## Ga2Rh3Sr (P6/mmm)
r2SCAN results
magnetic moment per atom: 0.00 μB per atom

## Cd17La2 (R-3m)
a learned potential, at 300 K with vibrations, on a structure that the potential relaxed and DFT didn't results
MLIP atomic volume at room temperature with phonon contributions: 22.56 Å3/atom
experiment: Cd17La2 (P63/mmc): volume 22.81 Å³/atom (diffraction)

## Li2InBi (Fm-3m)
r²SCAN+rVV10 results
volume: 21.7 Å3/atom

## TaSn2S2 (R3m)
vdW-DF-cx results
volumetric mass density: 7.38 g/cc
E_compound − E_competing phases: 41 meV/atom
total DOS at the Fermi energy: 0.51 per eV per atom

## zirconium triselenide (P2_1/m)
HSE06+D3 results
calculated minimum vertical gap between the valence and conduction bands: 1.08 eV
volumetric mass density: 6.07 g/cc
E_compound − E_competing phases: -102 meV/atom

## ordered Ba0.5Sr0.5O (R-3m)
HSE06 results
magnetic moment per atom: 0.00 μB per atom

## MgCsSb (P6_3/mmc)
r²SCAN+rVV10 results
magnetic moment per atom: 0.00 μB per atom

## Al2HgAg2Se5 (C2)
r2SCAN results
volume: 25.5 Å3/atom

## Bi3Pd5Li (P6_3/mcm)
r²SCAN+rVV10 results
volume: 18.6 Å3/atom

## Tc3ThLuSi (P6_3mc)
the learned potential PET-MAD, at its own relaxed structure and not DFT's results
mean atomic volume of the MLFF-optimized structure: 18.19 Å3/atom
formation energy from a machine learning potential at its own optimized geometries: -0.427 eV atom⁻¹
ΔE_MLIP vs. competing phases (all phases MLIP-relaxed): 100 meV/atom

## LuGeS (P4/nmm)
a learned potential, on a structure that the potential relaxed and DFT didn't results
MLIP-relaxed volume (no DFT relaxation): 19.41 Å3/atom
E_f (MLIP energy and geometry, not DFT-relaxed): -1.477 eV atom⁻¹
ML-potential decomposition energy (negative if stable, structure relaxed by the potential and not by DFT): 47 meV/atom

## Ba2KNH2 (R-3m)
r2SCAN results
volumetric mass density: 4.00 g/cc
E_compound − E_competing phases: 21 meV/atom
cohesive energy per atom: 2.95 eV atom⁻¹

## ZnNa2O2 (P2_1/c)
r2SCAN results
E_f: -1.54 eV atom⁻¹
experiment: ZnNa2O2 (phase not stated): formation enthalpy -188 kcal/mol (298 K)

## GaSeCl (Pca2_1)
HSE06+D3 results
calculated minimum vertical gap between the valence and conduction bands: 3.97 eV
volumetric mass density: 4.06 g/cc
E_compound − E_competing phases: 12 meV/atom
experiment: GaSeCl (phase not stated): density 3.54 g/cm³

## otavite (cadmium carbonate) (R-3c)
a calculation of effective masses (r²SCAN on HSE06's structure, without spin-orbit coupling) results
hole effective mass in the lightest direction: 1.52 m₀
hole effective mass in the heaviest direction: 3.56 m₀
separation ΔE between the top valence band and the next lower band at the hole band edge: 0.74 eV
minimum vertical separation between the two lowest conduction bands near the CBM (r2SCAN): 1.37 eV
minimum VB1–VB2 splitting over states near the VBM: 0.28 eV
splitting between the spin-up and spin-down conduction band minima: 0.00 eV

## potassium dititanate (C2/m)
r²SCAN with independent particles and HSE06's gap, at long wavelengths results
long-wavelength birefringence in the independent-particle approximation: 0.132
static refractive index in the independent-particle approximation: 1.83

## NaAsTe2 (R-3m)
r²SCAN+rVV10 with independent particles and G0W0's gap, where absorption reaches 1 per μm results
remark: by direct transitions alone, 0.29 eV above the indirect gap
photon energy at which the absorption coefficient reaches 1 μm⁻¹: 1.52 eV

## NaSbSe2 (C2/c)
HSE06 results
calculated minimum vertical gap between the valence and conduction bands: 1.26 eV
volumetric mass density: 4.55 g/cc
E_compound − E_competing phases: -56 meV/atom
experiment: NaSbSe2 (Fm-3m): band gap 1.3 eV (298 K, approximate); NaSbSe2 (β, NaCl type, high-temperature modification, Fm-3m): density 4.73 g/cm³ (X-ray density)

## Li5H3 (P-3m1)
rev-vdW-DF2 results
volumetric mass density: 0.72 g/cc
E_compound − E_competing phases: 53 meV/atom
total DOS at the Fermi energy: 0.11 per eV per atom

## MgCa2PN (Ima2)
r2SCAN results
E_compound − E_competing phases: 37 meV/atom

## zinc-blende CdS (F-43m)
a calculation of effective masses (r²SCAN on HSE06+D3's structure, without spin-orbit coupling) results
average hole effective mass: 0.84 m₀
electron DOS mass: 0.16 m₀
electron effective mass in the lightest direction: 0.17 m₀
effective electron mass m_n* in the direction of largest mass: 0.17 m₀
energy separation to the next conduction band at the CBM: 5.00 eV
hole density-of-states effective mass: 2.26 m₀
experiment: CdS (P63mc): hole mass 0.8 m_e (300 K), electron mass 0.2 m_e (300 K)

## Y2CCl (R-3m)
r2SCAN results
E_f: -1.33 eV atom⁻¹

## GaFeIr2 (Fm-3m)
r2SCAN results
largest atomic magnetic moment: 3.40 μB
μ_0M: 0.97 T
unsigned degree of spin polarisation at E_F: 69 %
magnetic energy difference ΔE = E_other − E_FM (lowest-energy other order): 32 meV per magnetic atom

## CuHgSCl (P2/m)
r²SCAN+D4 results
magnetic moment per atom: 0.00 μB per atom

## RuTiSb2 (P-3m1), element: Sb
a learned potential, harmonic, on a structure that the potential relaxed and DFT didn't results
wavenumber of the lowest-lying q = 0 optical phonon computed with an ML potential (negative for an unstable mode): 145 cm^-1
highest zone-centre mode wavenumber from an ML force field neglecting LO/TO splitting: 243 cm^-1
minimum phonon frequency over cell-doubling q-points with a machine-learned interatomic potential (negative values denote imaginary frequencies): 53 cm^-1
imaginary soft-mode frequency from an ML potential (most negative value, 0 if none): 0 cm^-1
MLIP maximum phonon frequency: 279 cm^-1
mean phonon frequency ⟨ω⟩ (MLIP): 169 cm^-1

## tin dichloride difluoride (Cmce)
HSE06 results
calculated E_gap: 3.94 eV

## ZrTiSe2S4 (Pm)
r²SCAN+rVV10 results
electron DOS mass: 0.99 m₀
electron effective mass in the lightest direction: 0.10 m₀
effective electron mass m_n* in the direction of largest mass: 10.65 m₀
energy separation to the next conduction band at the CBM: 0.44 eV
hole density-of-states effective mass: 3.03 m₀
hole effective mass in the lightest direction: 0.52 m₀

## Zr2CeO6 (Pca2_1)
PBEsol results
lowest principal piezoelectric d coefficient (E ∥ polar axis): 0.2 pC/N
highest piezoelectric coupling k² for thickness-shear vibration: 1.9 %
highest e31,f of a substrate-clamped film: 1.63 C m⁻²
max. harvester FoM e31,f²/ε: 9.1 GPa

## CdSrGe2O6 (R3)
HSE06 results
calculated E_gap: 3.85 eV

## lithium tetrahydroborate (P4_2/nmc)
r2SCAN results
volumetric mass density: 0.78 g/cc
E_compound − E_competing phases: 31 meV/atom
cohesive energy per atom: 3.19 eV atom⁻¹
experiment: LiBH4 (orthorhombic, Pnma): density 0.66 g/cm³

## Bi3TlLi2F16 (P-4), wavelength: 1064
crystal optics for second-harmonic generation (r²SCAN's bands, shifted to HSE06's gap) results
SHG walk-off angle (best PM direction, 1064 nm fundamental): 3.5 °
optical anisotropy Δn (1064 nm): 0.102
minimum phase-matchable second-harmonic wavelength λ_SH: 429 nm

## MnCuNaS2 (P3m1)
HSE06 results
calculated E_gap: 2.14 eV